Computed values

Calculations on Zr3Sc3Ru2Pd4 (I4/mmm, no. 139) (-1.6% (110) biaxial strain) with SevenNet-l3i5 (machine-learned potential) yield an energy relative to the unstrained cell of 2.044 meV/atom and a mean in-plane stress, positive in tension of -1.107 GPa. With vdW-DF3-opt2, we obtain for Cu2TiS3 (C2/m, no. 12) a calculated band gap of 0.30 eV. With PET-MAD-S 1.6 (machine-learned potential), we obtain for Ba2CuO3 (Immm, no. 71) (uniaxial strain ∥ [001]: +0.5%) a lowest optical phonon at the zone centre (negative if imaginary) of 92.71 cm⁻¹. Calculations on Zr2Fe2Al (Immm, no. 71) (uniaxial strain ∥ [100]: -1.5%) with DFT (LDA) yield a calculated band gap of 0.00 eV. With SCAN+rVV10, we obtain for WTiSi3C5 (P3m1) (-2.4% uniaxial strain along [11-20], other dimensions held) (remark: doubtful: the cells may differ in a second way, such as a distortion that only some of them made, so their differences needn't come from the stated change) a density of states within about 0.2 eV of the Fermi level of 0.223 states/eV per atom, an energy relative to the unstrained cell of 5.325 meV/atom and a uniaxial stress, positive in tension of -9.064 GPa. With rVV10, we obtain for Ge6SSeTe4 (P3m1, no. 156) (-1% (0001) biaxial strain) a calculated band gap of 0.40 eV. With DFT-r2SCAN, we obtain for Ta4WRe (P4/mmm, no. 123) a volume of 17.0 Å³ per atom. Calculations on Ca2GdO3 (P-3m1) with DFT-r2SCAN (remark: not the ground state) yield a lowest optical phonon at the zone centre (negative if imaginary) of 124.7 cm⁻¹. With TPSS, we obtain for cesium hexafluoroaurate(V) (R-3m, no. 166) a calculated band gap of 2.65 eV. With vdW-DF3-opt1, we obtain for CdAg (P4/nmm, no. 129) (using the AuAg cell parameters) a density of states within about 0.2 eV of the Fermi level of 0.261 states/eV per atom and a mean Fermi velocity of 12.13 10⁵ m/s. With DFT-HSE06, we obtain for TiRh2 (Cmmm, no. 65) (remark: without LO-TO splitting) a highest zone-center phonon frequency of 291 cm⁻¹. With DFT-r2SCAN, we obtain for LuScHf2Ge8 (Cm) a volume of 18.4 Å³ per atom. With DFT-PBEsol, we obtain for ZrMo2CN2 (I4mm) a lowest optical phonon at the zone centre (negative if imaginary) of -152.0 cm⁻¹. Calculations on FrLi3S2 (P-3m1, no. 164) (+2% (10-10) biaxial strain) with r2SCAN+D4+SOC yield an energy relative to the unstrained cell of 0.962 meV/atom and a mean in-plane stress, positive in tension of 0.227 GPa. Calculations on Cs2H2S (C2/c, no. 15) with DFT (LDA) yield a formation energy of -0.74 eV per atom. With DFT-PBEsol, we obtain for VAu (P4/nmm, no. 129) a density of states within about 0.2 eV of the Fermi level of 1.154 states/eV per atom, a spin polarisation near the Fermi level of 10.80 %, a shear modulus (Hill average) of 41.71 GPa, a Young's modulus (Hill average) of 116.7 GPa, an elastic constant C11 of 215.2 GPa and an elastic constant C12 of 194.1 GPa. Calculations on CaMg2VO4 (Cmmm, no. 65) with DFT-HSE06 (remark: not the ground state) yield a mean distance from Ca to its 6 nearest neighbours of 2.260 Å. Calculations on Ti3Rh2CoAl3 (P-62m, no. 189) with MACE-MPA-0 (machine-learned potential) yield a lowest optical phonon at the zone centre (negative if imaginary) of 91.61 cm⁻¹. With DFT-HSE06, we obtain for Ta10NiPt (C2/m) (remark: doubtful: the cell and its end members may not have kept one structure) an energy of mixing from Ta5Pt and Ta5Ni in the Cmmm structure of -5.431 meV/atom. Calculations on TiTaAgC (R3m, no. 160) with DFT-r2SCAN yield a density of 9.968 g/cm³, a mean distance to the nearest neighbour of 2.329 Å, a lattice constant a of 3.073 Å, a lattice constant c of 21.31 Å and a mean distance from the Ag site to its 13 nearest neighbours of 3.055 Å. Calculations on ordered In0.6Ga0.4P0.8As0.2 (Imm2, no. 44) (-1% (001) biaxial strain) with DFT-r2SCAN yield a lowest optical phonon at the zone centre (negative if imaginary) of 51.87 cm⁻¹. Measurements on AuPd (alloy, Fm-3m) find a resistivity of 23.53 μΩ cm (293 K, recommended value from a critical evaluation of measurements). With DFT-PBEsol, we obtain for AuPd (P3m1, no. 156) a resistivity from phonons at 300 K (in the basal plane) of 7.861 μΩ cm, a resistivity from phonons at 300 K (along c) of 10.53 μΩ cm, an electron-phonon coupling constant λ of 0.192 and an electrons' mean free path at 300 K of 14.63 nm. Calculations on lutetium sesquiselenide (C2/m, no. 12) with DFT-HSE06 yield a calculated band gap of 2.01 eV. Calculations on CeCoGe3 (I4mm, no. 107) (uniaxial strain ∥ [100]: +0.5%) with DFT-PBEsol yield a lowest optical phonon at the zone centre (negative if imaginary) of 109.0 cm⁻¹. With PET-OMAD-S (machine-learned potential), we obtain for Ca4Zn (I4/m) a volume of 33.6 Å³ per atom. With HSE06+D3(BJ), we obtain for NiTe (R-3m) (remark: without LO-TO splitting) a highest zone-center phonon frequency of 256 cm⁻¹. Calculations on Rb4HCl2Br (P2/m, no. 10) (uniaxial strain ∥ [100]: +0.5%) with B1WC yield a volume of 35.2 Å³ per atom. Calculations on In2BiSbSe4 (P2/m, no. 10) (-0.8% (001) biaxial strain) with DFT-r2SCAN yield a longest distance from Bi to its first shell of neighbours of 2.971 Å and a strain normal to the (001) plane of 0.997 %. With DFT (LDA), we obtain for BaSrSn (F-43m, no. 216) a Poisson's ratio (Hill average) of 0.303, a longitudinal speed of sound in a polycrystal of 3.088 km/s, a transverse speed of sound in a polycrystal of 1.643 km/s, an elastic Debye temperature of 156.0 K and a hole mass (harmonic mean over directions) of 0.472 m_e. As measured, CuScO2 (P63/mmc) has a volume of 12.78 Å³/atom (200 K, diffraction). With PET-OMAD-S (machine-learned potential), we obtain for CuScO2 (C2/m) a volume of 12.5 Å³ per atom. In the lab, SiSe2 (phase not stated) at ambient pressure shows a band gap of 2.4 eV. With PBEsol+D3(BJ), we obtain for orthorhombic silicon(IV) selenide (Ibam, no. 72) (under 1 GPa pressure) a calculated band gap of 1.45 eV. Calculations on ordered In0.75Al0.25P0.25Sb0.75 (Amm2, no. 38) with rVV10 yield a formation energy of -0.12 eV per atom.